At the PBEsol level, GdNi5 (P6/mmm) shows an atomic volume of 13.1 Å³ per atom. Measurements on it find a volume of 13.76 Å³/atom (diffraction).

According to PET-OMat-S (machine-learned potential), tetragonal spinel V2ZnO4 (at 4 GPa) has an atomic volume of 11.0 Å³ per atom. Measurements on V2ZnO4 (Fd-3m) at ambient pressure find a volume of 10.62 Å³/atom (diffraction).

At the PBEsol level, Sn2Cu2Y (P4/nmm, no. 129) shows an atomic volume of 19.8 Å³ per atom.

According to PBEsol+D3(BJ), ZnSiPAs (Cc) has an atomic volume of 19.4 Å³ per atom.

According to r2SCAN, CuPt6Zr (P4/mmm, no. 123) (at 16 GPa) has an atomic volume of 14.5 Å³ per atom.

According to PET-OMAD-S (machine-learned potential), BiAuMg (P63/mmc, no. 194) has an atomic volume of 22.3 Å³ per atom.

At the r2SCAN level, ZrAg3S4 (P-43m) shows an atomic volume of 28.3 Å³ per atom.

At the HSE06 level, Be2Si (Fm-3m) shows an atomic volume of 12.2 Å³ per atom.

At the PBEsol level, MgTaCu4 (F-43m) (-0.75% biaxial strain in the (001) plane) shows an atomic volume of 13.4 Å³ per atom.

According to HSEsol, PtCoBa2N (P4/mmm, no. 123) (remark: not the ground state; doubtful) has an atomic volume of 21.7 Å³ per atom.

At the r2SCAN+D3(BJ) level, As2SO2 (P1, no. 1) shows an atomic volume of 19.1 Å³ per atom.

According to PBEsol, Au4YLa3Ge4 (C2/m, no. 12) has an atomic volume of 22.5 Å³ per atom.

At the Stillinger-Weber (force field) level, ZnCd4Se5 (I-4, no. 82) (under biaxial strain of -2.4% in the (001) plane) shows an atomic volume of 25.9 Å³ per atom.

At the SevenNet-0 (machine-learned potential) level, Bi4CaSrBa2Cu4 (C2/m, no. 12) shows an atomic volume of 29.0 Å³ per atom.

At the r2SCAN level, Co2NiPt2 (R3m) shows an atomic volume of 13.1 Å³ per atom.

At the HSE06 level, La4AsPTe2 (Pmm2, no. 25) (under biaxial strain of -3% in the (001) plane) shows an atomic volume of 30.0 Å³ per atom.